First-principles data

According to r2SCAN+U fit to orders, mean field, CoTiO3 in R3c (transition: Néel) has a T_N^MF (total-energy mapping) of 40 K.

At the r2SCAN+U+rVV10 level, Tl3MoCl5 in P21/m shows a density ρ of 5.59 g cm⁻³ and a ΔE vs. competing phases of 68 meV/atom.

At the PBE level, Li2PtGa in F-43m shows a cell volume per atom of 14 A^3/atom. As measured, Li2PtGa (F-43m) has a volume of 13.97 Å³/atom (diffraction).

According to r2SCAN, NiMnS2 in R-3m has a magnetic moment of 1.8 Bohr magnetons per atom.

At the r2SCAN level, YIr3Ga2 in P6/mmm shows a formation energy from the elements of -0.7 eV/atom.

At the r2SCAN+rVV10 level, CsPbScSe3 in Cmcm shows a cell volume per atom of 35 A^3/atom.

According to r2SCAN, Ba2OSe in R-3m has a formation energy from the elements of -2.4 eV/atom.

According to HSE06, LaOF in P4_2/mmc has a theoretical minimum vertical gap between the valence and conduction bands of 6.27 eV.

At the HSE06 level, W2Te3S in Cm shows a theoretical band gap of 1.3 eV.

At the r2SCAN level, BaLaTiO4 in P4/nmm shows a formation energy from the elements of -3.3 eV/atom.

At the DD-r2SCANH with spin-orbit coupling level, TeOF2 in P2_1 shows a theoretical band gap of 7.3 eV.

At the PBE+U level, LiNi2AlO4 in Cmmm shows a density ρ of 4.93 g cm⁻³.

At the r2SCAN+U level, Mg3Co2Fe2O8 in C2/m shows a largest atomic magnetic moment of 3.96 Bohr magnetons, a Js of 0.00 T and a lowest energy among non-FM spin configurations, referenced to FM of -5 meV per magnetic atom.

According to r2SCAN, ThMnCuGe2 in Cmme has a magnetic moment of 0.7 Bohr magnetons per atom.

According to r2SCAN, Mn3Ni3SbAs2 in P3m1 has a magnetic moment of 1.3 Bohr magnetons per atom.

At the r2SCAN+rVV10 level, Ba2P in P-3m1 shows a formation energy from the elements of -1.0 eV/atom.

According to r2SCAN linear response, orthorhombic La2CuO4 (transition: Néel) has a linear-response Curie–Weiss temperature ΘCW of -222 K, a width of the magnon spectrum calculated by linear response of 495 meV and a magnon velocity from linear response of 167.5 km s⁻¹.

According to r2SCAN+U, K3NiSiO5 in P1 has a formation energy from the elements of -2.0 eV/atom.

At the r2SCAN+rVV10 level, Be2AsI in Pmmn shows a magnetic moment of 0.0 Bohr magnetons per atom.

At the r2SCAN+U level, CoReO4 in Cmmm shows a cell volume per atom of 11 A^3/atom.

At the HSE06 level, SrAuP in P6_3/mmc shows a magnetic moment of 0.0 Bohr magnetons per atom.

At the r2SCAN level, K3GaAs2 in Ibam shows an electronic contribution to the dielectric constant from r2SCAN of 6.52.

At the r2SCAN level, Ba2Fe2O5 in Amm2 shows a density ρ of 5.84 g cm⁻³, a ΔE vs. competing phases of 95 meV/atom and a crystal binding energy relative to isolated atoms of 5.30 eV/atom.

According to PBEsol, D03 YMg3 in Fm-3m has a magnetic moment of 0.0 Bohr magnetons per atom.